{"compound": "La₄Ni₃Ir", "space_group": "Pmm2", "method": "DFT (r2SCAN)", "volume [Å³/atom]": 23.1}
{"compound": "CaCu₅In₇", "space_group": "Imm2", "method": "DFT (r2SCAN)", "volume [Å³/atom]": 18.8}
{"compound": "Rb₂Sc₂NpS₆", "space_group": "C2/m", "method": "r²SCAN+rVV10", "volume [Å³/atom]": 27.0}
{"compound": "GdLuHg₂", "space_group": "P4/mmm", "method": "DFT (r2SCAN)", "volume [Å³/atom]": 24.8}
{"compound": "Ca2PdCuSb2", "space_group": "P-6m2", "method": "DFT (r2SCAN)", "volume [Å³/atom]": 24.3}
{"compound": "La₂PuS₅", "space_group": "Pnma", "method": "DFT (r2SCAN)", "volume [Å³/atom]": 23.5}
{"compound": "Zr₆AgAl", "space_group": "I4/mmm", "method": "DFT (r2SCAN)", "volume [Å³/atom]": 21.8}
{"compound": "NaYTe₂", "space_group": "R3̄m", "method": "r²SCAN+rVV10", "volume [Å³/atom]": 31.1}
{"compound": "C₉H₉Br₂CuN₂", "space_group": "C2/m", "experiment": "volume 11.66 Å³/atom (293 K, diffraction)", "method": "r²SCAN+rVV10", "volume [Å³/atom]": 11.1}
{"compound": "C₂₂H₁₂Cl₂N₂O", "space_group": "P1̄", "method": "r²SCAN+rVV10", "volume [Å³/atom]": 10.9}
{"compound": "AgMnCl₅", "space_group": "Cc", "method": "r²SCAN+U+rVV10", "volume [Å³/atom]": 23.4}
{"compound": "LiIn(CN2)2", "space_group": "Pbcn", "method": "DFT (r2SCAN)", "volume [Å³/atom]": 11.8}